{"formula": "monoclinic GeSn3S5Se3", "sg": "Pm", "case": "+0.8% biaxial strain in the (001) plane", "xc": "DFT-LDA", "calculated band gap [eV]": 0.34}
{"formula": "orthorhombic LuVHg", "sg": "Fmm2", "case": "-3% biaxial strain in the (010) plane", "xc": "vdW-DF-cx", "largest spin moment on one atom [μB]": 2.636}
{"formula": "rhombohedral Hf2ZrTiO8", "sg": "R3m", "xc": "r2SCAN+D3(BJ)", "volume [Å³/atom]": 10.4}
{"formula": "rhombohedral TiRuFe2O6", "sg": "R3", "xc": "PBE+U", "largest spin moment on one atom [μB]": 4.046}
{"formula": "monoclinic ReMoSe4", "sg": "P21/m", "xc": "DFT-LDA", "calculated band gap [eV]": 0.00}
{"formula": "cubic LaPb3", "sg": "Pm-3m", "xc": "SCAN", "volume [Å³/atom]": 29.7, "experimental value": "volume 30.16 Å³/atom (diffraction)"}
{"formula": "trigonal WMoN2", "sg": "P3m1", "xc": "GGA-PBEsol", "density of states within about 0.4 eV of the Fermi level [states/eV per atom]": 0.399}
{"formula": "Ti3ZrSi8", "sg": "Cm", "xc": "r²SCAN", "formation energy [eV/atom]": -0.56}
{"formula": "hexagonal InScS3", "sg": "P63/mmc", "xc": "PBE0", "calculated smallest direct gap [eV]": 2.540}
{"formula": "TaHfSi", "sg": "P3212", "xc": "PET-OMat-S (machine-learned potential)", "shear modulus (Hill average) [GPa]": 73.15, "Young's modulus (Hill average) [GPa]": 189.4, "elastic constant C11 [GPa]": 247.0, "elastic constant C12 [GPa]": 97.51, "elastic constant C13 [GPa]": 100.2, "elastic constant C33 [GPa]": 300.2}
{"formula": "cubic Sr2MnReO6", "sg": "Fm-3m", "xc": "GGA-PBE", "remark": "doubtful", "magnetic moment [μB/atom]": 0.16, "experimental value": "Sr2MnReO6 (double perovskite, P21/c): saturation moment per atom 0.28 μB (4.2 K, at 5 T)"}
{"formula": "cubic double perovskite Ba2FeMoO6", "xc": "GGA-PBEsol", "density of states within about 0.2 eV of the Fermi level [states/eV per atom]": 0.191, "spin polarisation near the Fermi level [%]": -100, "largest spin moment on one atom [μB]": 3.693, "experimental value": "ordered moment 4.1 μB (for Fe, 10 K, neutron powder diffraction)"}
{"formula": "CaBi2Pb", "sg": "P4/mmm", "case": "+1% uniaxial strain along [100], other dimensions held", "xc": "DFT-LDA", "density of states within about 0.2 eV of the Fermi level [states/eV per atom]": 0.584, "mean Fermi velocity [10⁵ m/s]": 6.834, "energy relative to the unstrained cell [meV/atom]": 0.429, "uniaxial stress, positive in tension [GPa]": 0.572}
{"formula": "GaSe", "case": "freestanding sheet", "xc": "HSE", "ionization potential [eV]": 6.37}
{"formula": "WS2", "sg": "P-3m1", "xc": "r²SCAN", "remark": "doubtful: it includes the strain energy of another functional's geometry", "energy relative to the trigonal prismatic (2H) structure [meV/atom]": 327.6}
{"formula": "B1 HfC", "case": "-2% uniaxial strain along [001]", "xc": "GGA-PBE", "volume [Å³/atom]": 12.4}
{"formula": "monoclinic HfVSe4", "sg": "Pc", "case": "+1.5% biaxial strain in the (001) plane", "xc": "GGA-PBEsol", "longest distance from Se to its first shell of neighbours [Å]": 2.867, "strain normal to the (001) plane [%]": -1.413}
{"formula": "In3GaTe2Se2", "case": "sheet, +2% uniaxial strain in its plane, at right angles to a shortest lattice vector, other dimensions held", "xc": "HSE", "calculated band gap [eV]": 1.99}
{"formula": "antifluorite K2Te", "case": "+4.5% shear strain between [001] and [110]", "xc": "r2SCAN+D3(BJ)", "remark": "doubtful", "hole mass (harmonic mean over directions) [m_e]": 2.421}
{"formula": "stannite Cu2CdSnS4", "sg": "I-42m", "xc": "PET-OMat-S+D3(BJ) (machine-learned potential)", "volume [Å³/atom]": 20.8}
{"formula": "orthorhombic FeS2", "case": "+1.5% biaxial strain in the (001) plane", "xc": "GGA-PBE", "lowest optical phonon at the zone centre (negative if imaginary) [cm⁻¹]": 197.0}
{"formula": "tetragonal CaMgTe2Se8", "sg": "I-4", "xc": "GGA-PBEsol", "volume [Å³/atom]": 25.7}
{"formula": "EuGe2-type CaSi2", "xc": "GGA-PBEsol", "lowest optical phonon at the zone centre (negative if imaginary) [cm⁻¹]": 186.2}
{"formula": "NiAgCu2", "sg": "P21/m", "case": "-2% biaxial strain in the (010) plane", "xc": "GGA-PBEsol", "density of states within about 0.2 eV of the Fermi level [states/eV per atom]": 0.467, "energy relative to the unstrained cell [meV/atom]": 7.656, "mean in-plane stress, positive in tension [GPa]": -4.875}
{"formula": "orthorhombic YZrTaV", "sg": "Pmm2", "xc": "GGA-PBE", "volume [Å³/atom]": 21.1}
{"formula": "BiPd", "sg": "Pm-3m", "xc": "GGA-PBEsol", "density of states within about 0.2 eV of the Fermi level [states/eV per atom]": 0.395, "mean Fermi velocity [10⁵ m/s]": 10.11}
{"formula": "ThVB4", "sg": "Cmmm", "xc": "PET-MAD-S 1.6 (machine-learned potential)", "bulk modulus [GPa]": 183}
{"formula": "tetragonal In3GaP2As2", "sg": "P-4m2", "xc": "GGA-PBEsol", "shear modulus (Hill average) [GPa]": 31.97, "Young's modulus (Hill average) [GPa]": 82.07, "elastic constant C11 [GPa]": 112.0, "elastic constant C12 [GPa]": 28.55, "elastic constant C13 [GPa]": 48.79}
{"formula": "tetragonal SnCuPF", "sg": "P4/mmm", "xc": "r²SCAN", "density of states within about 0.2 eV of the Fermi level [states/eV per atom]": 0.130, "shear modulus (Hill average) [GPa]": 39.37, "Young's modulus (Hill average) [GPa]": 101.0, "elastic constant C11 [GPa]": 107.0, "elastic constant C12 [GPa]": 38.66, "elastic constant C13 [GPa]": 40.33}
{"formula": "cubic In", "sg": "Fm-3m", "xc": "GGA-PBE", "bulk modulus [GPa]": 35, "experimental value": "In (fct, I4/mmm): bulk modulus 41.1 GPa"}
{"formula": "monoclinic Mn2STe", "sg": "Pm", "xc": "PET-OMat-S (machine-learned potential)", "remark": "doubtful: it relaxed to a cell whose proportions differ from the given one's by over 8%", "shear modulus (Hill average) [GPa]": 6.69, "Young's modulus (Hill average) [GPa]": 18.51, "Poisson's ratio (Hill average)": 0.384, "longitudinal speed of sound in a polycrystal [km/s]": 2.892, "transverse speed of sound in a polycrystal [km/s]": 1.255, "elastic Debye temperature [K]": 141.8}
{"formula": "monoclinic W3Hf2Si10", "sg": "C2/m", "case": "on the lattice of W3Mo2Si10", "xc": "GGA-PBE", "calculated band gap [eV]": 0.00}